{"compound": "zinc-blende ZnO", "system": "ε_[001] = +2.4%, uniaxial", "measured": "ZnO (P63mc): highest zone-centre phonon = 552 cm⁻¹ (the silent B1 mode, at 10 K, by inelastic neutron scattering, on a single crystal)", "method": "PBEsol0", "remark": "without LO-TO splitting", "maximum zone-center phonon frequency (no LO-TO splitting) [cm⁻¹]": 416}
{"compound": "1T-NbSe2", "method": "GFN1-xTB (tight binding)", "remark": "without LO-TO splitting", "maximum zone-center phonon frequency (no LO-TO splitting) [cm⁻¹]": 273}
{"compound": "Ga", "space_group": "No. 63", "system": "at 9 GPa", "measured": "Ga (Cmce) at ambient pressure: highest zone-centre phonon = 246 cm⁻¹ (Raman scattering)", "method": "PET-OMat-S (machine-learned potential)", "remark": "doubtful: it relaxed to a cell whose proportions differ from the given one's by over 8%; without LO-TO splitting", "maximum zone-center phonon frequency (no LO-TO splitting) [cm⁻¹]": 218}
{"compound": "SrGeN2", "space_group": "I-42d", "method": "PET-OMat-S+D3(BJ) (machine-learned potential)", "remark": "without LO-TO splitting", "maximum zone-center phonon frequency (no LO-TO splitting) [cm⁻¹]": 753}
{"compound": "antiperovskite Ca3SnO", "space_group": "No. 221", "method": "CHGNet 0.3.0 (machine-learned potential)", "remark": "without LO-TO splitting", "maximum zone-center phonon frequency (no LO-TO splitting) [cm⁻¹]": 145}
{"compound": "NbPt2", "space_group": "Immm", "system": "+1.6% biaxial strain in the (001) plane, other dimensions held", "method": "PET-MAD-S 1.6 (machine-learned potential)", "remark": "without LO-TO splitting", "maximum zone-center phonon frequency (no LO-TO splitting) [cm⁻¹]": 172}
{"compound": "WMoSi", "space_group": "No. 59", "method": "PET-MAD-S 1.6 (machine-learned potential)", "remark": "without LO-TO splitting", "maximum zone-center phonon frequency (no LO-TO splitting) [cm⁻¹]": 426}
{"compound": "Sn3S2Se4", "space_group": "P3m1", "system": "-1% uniaxial strain along [0001]", "method": "rVV10", "remark": "without LO-TO splitting", "maximum zone-center phonon frequency (no LO-TO splitting) [cm⁻¹]": 288}
{"compound": "CaGa2O4", "space_group": "No. 63", "method": "DFT (r2SCAN)", "remark": "without LO-TO splitting", "maximum zone-center phonon frequency (no LO-TO splitting) [cm⁻¹]": 705}
{"compound": "Mg3BN3", "space_group": "P4/mmm", "system": "+3% biaxial strain in the (001) plane, other dimensions held", "method": "PET-OMat-S (machine-learned potential)", "remark": "without LO-TO splitting", "maximum zone-center phonon frequency (no LO-TO splitting) [cm⁻¹]": 1693}
{"compound": "KN3", "space_group": "No. 166", "measured": "KN3 (I4/mcm): highest zone-centre phonon = 2030 cm⁻¹ (powder, IR spectroscopy)", "method": "HSEsol", "remark": "without LO-TO splitting", "maximum zone-center phonon frequency (no LO-TO splitting) [cm⁻¹]": 2294}
{"compound": "CoAg3C6P6", "space_group": "No. 162", "method": "DFT (r2SCAN)", "remark": "without LO-TO splitting", "maximum zone-center phonon frequency (no LO-TO splitting) [cm⁻¹]": 1343}
{"compound": "Ta2PtAg3", "space_group": "No. 166", "method": "PET-MAD-S 1.6 (machine-learned potential)", "remark": "without LO-TO splitting", "maximum zone-center phonon frequency (no LO-TO splitting) [cm⁻¹]": 337}
{"compound": "RbIn4I5", "space_group": "I4/m", "system": "+0.75% biaxial strain in the (001) plane", "method": "DFT (r2SCAN)", "remark": "without LO-TO splitting", "maximum zone-center phonon frequency (no LO-TO splitting) [cm⁻¹]": 107}
{"compound": "MgYAuCu", "space_group": "F-43m", "method": "PET-OMat-S (machine-learned potential)", "remark": "without LO-TO splitting", "maximum zone-center phonon frequency (no LO-TO splitting) [cm⁻¹]": 210}
{"compound": "TiO2", "space_group": "No. 62", "measured": "TiO2 (rutile, P42/mnm): highest zone-centre phonon = 826 cm⁻¹ (Raman-active B2g mode)", "method": "DFT (PBEsol)", "remark": "without LO-TO splitting", "maximum zone-center phonon frequency (no LO-TO splitting) [cm⁻¹]": 711}
{"compound": "Al8P5Sb3", "space_group": "No. 6", "system": "+2.25% biaxial strain parallel to (010), zero out-of-plane strain", "method": "MACE-MPA-0+D3(BJ) (machine-learned potential)", "remark": "without LO-TO splitting", "maximum zone-center phonon frequency (no LO-TO splitting) [cm⁻¹]": 397}
{"compound": "Sn2CGe", "space_group": "No. 160", "method": "PET-OMAD-S (machine-learned potential)", "remark": "without LO-TO splitting", "maximum zone-center phonon frequency (no LO-TO splitting) [cm⁻¹]": 566}
{"compound": "Au2Br3Cl", "space_group": "No. 6", "system": "at 2 GPa", "method": "r²SCAN+D3(BJ)", "remark": "without LO-TO splitting", "maximum zone-center phonon frequency (no LO-TO splitting) [cm⁻¹]": 242}
{"compound": "FeB-type TiSi", "space_group": "No. 62", "system": "+0.5% (001) biaxial strain", "method": "SevenNet-l3i5 (machine-learned potential)", "remark": "without LO-TO splitting", "maximum zone-center phonon frequency (no LO-TO splitting) [cm⁻¹]": 432}
{"compound": "CaNiZn4", "space_group": "No. 187", "method": "DFT (PBEsol)", "remark": "without LO-TO splitting", "maximum zone-center phonon frequency (no LO-TO splitting) [cm⁻¹]": 254}
{"compound": "Cu2CdPbS4", "space_group": "No. 121", "method": "PET-MAD-S 1.6 (machine-learned potential)", "remark": "without LO-TO splitting", "maximum zone-center phonon frequency (no LO-TO splitting) [cm⁻¹]": 302}
{"compound": "Ag2PbSnS2Se2", "space_group": "No. 5", "method": "DFT (r2SCAN)", "remark": "without LO-TO splitting", "maximum zone-center phonon frequency (no LO-TO splitting) [cm⁻¹]": 333}
{"compound": "GeSi3C3Sn", "space_group": "No. 25", "method": "r²SCAN+rVV10", "remark": "without LO-TO splitting", "maximum zone-center phonon frequency (no LO-TO splitting) [cm⁻¹]": 867}